Calculated properties

1. MnO4V2 (space group I41/a), u: 8.0, double counting: following, kelvin: 600: PBEsol+DMFT at 600 K with U = 8 eV, paramagnetic DMFT bandgap Eg in the PM phase 1.5 eV, largest dynamically screened local magnetic moment along a single axis in the paramagnetic phase (DMFT) 4.8 Bohr magnetons, largest unscreened (instantaneous) local moment along one axis within DMFT 4.86 Bohr magnetons
2. Ca3AsN (space group Pnma): diffusion Monte Carlo on cohesion (with LDA's fixed nodes) DMC atomization energy per atom 3.86 eV atom⁻¹
3. Ag2GeTe4Zn (space group I-4): HSE06 calculated band gap 0.90 eV
4. BaNiO2 (space group I-42d): r²SCAN+U calculated band gap 2.49 eV
5. β-Si3N4 (space group P63/m): r²SCAN calculated smallest direct gap 5.20 eV [measured: Si3N4 (c (cubic), Fd-3m): band gap 4.8 eV]
6. HgPb4S5 (space group P1): r²SCAN+rVV10 ΔHf -0.57 eV atom⁻¹
7. N5Nb4 (space group I4/m): PBE net magnetization 0.00 Bohr magnetons per atom
8. CaSe4SnSr2 (space group Cm), start: r²SCAN: G₀W₀@r²SCAN smallest direct quasiparticle gap from G0W0 on top of r2SCAN 1.51 eV, minimum direct gap minus fundamental gap from G0W0 on top of r2SCAN 0.00 eV
9. MgN2V (space group P63/mmc): r²SCAN (remark: the magnetic order is undecided) net magnetization 0.00 Bohr magnetons per atom
10. Rb2MoO4 (rubidium molybdate) (space group R3m): r²SCANh average volume per atom 24.2 Å^3/atom [measured: Rb2MoO4 (C2/m): volume 20.24 Å³/atom (diffraction)]
11. Fe2O6W (space group Pbcn): r²SCAN+rVV10 ΔHf -1.99 eV atom⁻¹
12. Li10Cu2BN5 (space group R-3m): r²SCAN ρ_calc 2.56 g/cm3, energy relative to the most stable decomposition products 47 meV per atom, E_coh 3.53 eV atom⁻¹
13. CuHfKS3 (space group Cmcm): PBE calculated smallest direct gap 0.76 eV [measured: optical gap 1.7 eV (roughly, at an unstated temperature, by diffuse reflectance, on a powder)]
14. Al5Cr3Mn4O16 (space group P2): r²SCAN+U ρ_calc 4.46 g/cm3
15. LiScF4 (lithium scandium tetrafluoride) (space group P2/c): r²SCAN net magnetization 0.00 Bohr magnetons per atom
16. AuK3O3Sn2 (space group P-3m1): HSE06 calculated smallest direct gap 1.82 eV
17. Ag5Mn4O10 (space group P1): r²SCAN+U ΔHf -1.12 eV atom⁻¹
18. VO2F (space group Cc): r²SCAN+U calculated smallest direct gap 1.89 eV
19. CdMg5S6 (space group P-3m1): r²SCANh calculated band gap 3.14 eV
20. beta-zirconium nitride iodide: r²SCAN+D3 ΔHf -1.64 eV atom⁻¹
21. BiCoO4 (space group Imma): r²SCAN+U calculated band gap 0.94 eV
22. Al2LaO6Y (space group R32): r²SCAN ΔHf -3.60 eV atom⁻¹
23. CaMg4P4Zn (space group P3m1), start: r²SCAN: GW (G₀W₀@r²SCAN) calculated band gap 2.37 eV
24. Ba2CaCl6 (space group P21/c): HSE06 calculated smallest direct gap 6.84 eV
25. BaBi3Fe4O12 (space group Pm): r²SCAN+U ρ_calc 7.15 g/cm3, energy relative to the most stable decomposition products 68 meV per atom, density of states at the Fermi level 0.15 per eV per atom
26. Li5Au2Ge2 (space group P-3m1): r²SCAN ΔHf -0.48 eV atom⁻¹
27. Cr3F12Li3Na (space group Pnnn): r²SCAN+U ΔHf -3.00 eV atom⁻¹
28. polar corundum gallium ferrite: r²SCAN+rVV10 largest local moment 3.78 Bohr magnetons, magnetization 0.00 T, energetic preference for ferromagnetism over the lowest-lying alternative ordering -227 meV per magnetic atom [measured: FeGaO3 (Pc2_1n, Pna21): ordered moment 3.9 μB (for Fe, Fe1 site); FeGaO3 (orthorhombic Pc2_1n, Pna21): saturation moment per atom 0.09 μB (ceramic, 5 K, vibrating sample magnetometry)]
29. PtTi3 (space group Pm-3n): r²SCAN average volume per atom 15.9 Å^3/atom [measured: volume 15.91 Å³/atom (diffraction)]
30. RbCoO2 (space group I-42d): r²SCAN+U fit to orders, Monte Carlo Néel temperature from energy mapping 666 K
31. CsFeO2 (space group Cmce): PBE ρ_calc 4.53 g/cm3, energy relative to the most stable decomposition products -142 meV per atom, E_coh 4.47 eV atom⁻¹
32. Cs2VAs2 (space group Ibam): a learned potential, which relaxed it where DFT didn't volume of the structure optimised with an ML potential alone 34.85 Å^3/atom, formation energy of the structure optimised solely with a machine-learnt potential -0.550 eV atom⁻¹, ΔE_hull from MLFF-only structural relaxation -17 meV per atom